Simulation summary

formula, symmetry, method, heat of formation [eV per atom], expt.
Be2W2C3, P6_3/mmc, r²SCAN, -0.21, -
MnFe3Co, P4/mmm, r²SCAN, -0.05, -
Tc2LaKO6, R32, r²SCAN, -2.29, -
ordered AlAs0.25P0.75, P-43m, HSEsol, -0.68, -
BeMgLaH7, P2_12_12_1, r²SCAN, -0.35, -
NiMnO5P, C2/c, HSE06, -2.05, -
BiCu3S3, R3c, r²SCAN, -0.28, "BiCu3S3 (P212121): formation enthalpy = -209.9 kJ/mol, or -0.3108 eV/atom (powder, 298 K, EMF with solid electrolyte)"
CuNaS, P4/nmm, r²SCAN, -0.76, -
TaHf2N3, P6_3/mmc, r²SCAN, -1.63, -
TiNaKF6, P4/nmm, r²SCAN, -3.50, -
MoLiO3, R3c, r²SCAN, -2.19, -
CrCuKF6, P-1, r²SCAN, -2.70, -